SbFeO2F2 (C2/c), at 6 GPa
functional: r2SCAN meta-GGA
volume: 12.2 Å^3/atom
experimental value: SbFeO2F2 (C2/c) at ambient pressure: volume = 13.15 Å³/atom (293 K, diffraction)

SiPCl (P1), uniaxial [001] strain of -0.8%
functional: PBEsol+D3(BJ)
reciprocal of the direction-averaged inverse hole effective mass: 0.368 m₀

MoO3, two-dimensional crystal, -1.6% in-plane biaxial strain
functional: revPBE
ionisation energy: 8.33 eV

Li5SbO (F-43m), with the lattice vectors of Li5BiO
functional: DFT (PBE)
calculated Eg: 0.57 eV

Sr2HfFeO6 (Fm-3m)
functional: DFT (PBEsol)
volume: 11.9 Å^3/atom

Al3BAs4 (P-43m)
functional: r2SCAN+D4
volume: 20.2 Å^3/atom

zincblende InSb
functional: PET-OMat-S (machine-learned potential)
volume: 36.5 Å^3/atom
experimental value: volume = 33.85 Å³/atom (diffraction)

TiVSi4 (Amm2)
functional: LAK
D(E) averaged from about 0.2 eV below to about 0.2 eV above EF: 0.416 states/eV per atom

CdHgZn2S4 (Cm)
functional: DFT (PBE)
remark: doubtful
total (electronic + ionic) dielectric constant: 12.0

Ti3VO8 (Cm)
functional: DFT (PBEsol)
a-axis lattice constant: 12.09 Å
b lattice parameter: 3.714 Å
lattice constant c: 6.503 Å
calculated density: 3.837 g/cc
average nearest-neighbor distance ⟨dNN⟩: 1.836 Å
conventional unit cell angle β: 107.1 °

SnZnS2 (Pm), uniaxial [100] strain of +2%
functional: rVV10
a-axis lattice constant: 4.528 Å
b lattice parameter: 3.921 Å
lattice constant c: 6.116 Å
calculated density: 3.918 g/cc
average nearest-neighbor distance ⟨dNN⟩: 2.393 Å
shortest Sn–X distance (X in the first shell): 2.673 Å

SnSi2O6 (C222)
functional: DFT (PBEsol)
CBM effective mass: 0.62 m₀

ordered CsPbCl1.5I1.5 (P-4m2), P = 1.5 GPa
functional: PBE+D3(BJ)
volume: 41.4 Å^3/atom

shandite-type Pd3Pb2S2, uniaxial [11-20] strain of +1%
functional: DFT (PBEsol)
volume: 20.2 Å^3/atom

SnZnSeTe (P3m1)
functional: WC
remark: doubtful: the gap is so narrow that the bands may be inverted
reciprocal of the direction-averaged inverse hole effective mass: 0.428 m₀

KLaTi2O6 (Amm2), uniaxial [001] strain of -1%
functional: DFT (PBE)
remark: without LO-TO splitting
highest phonon wavenumber at q = 0 (without LO–TO splitting): 704 cm^-1